Calculated properties

Task: estimate the LC-ωPBE result for triclinic bismuth niobate in P-1, triclinic.
Answer: calculated widest band gap in the vicinity of the Fermi level 9.225 eV and calculated energy gap between occupied and unoccupied states 9.225 eV
In experiments on it, the band gap is 3.36 eV (powder, diffuse reflectance).

Q: What does RS-DDH give for 1T-platinum disulfide?
A: The calculated widest band gap in the vicinity of the Fermi level is 1.112 eV and the calculated energy gap between occupied and unoccupied states is 1.112 eV.
Measurements on it find a band gap of 0.7 eV (powder, quoted from Hulliger).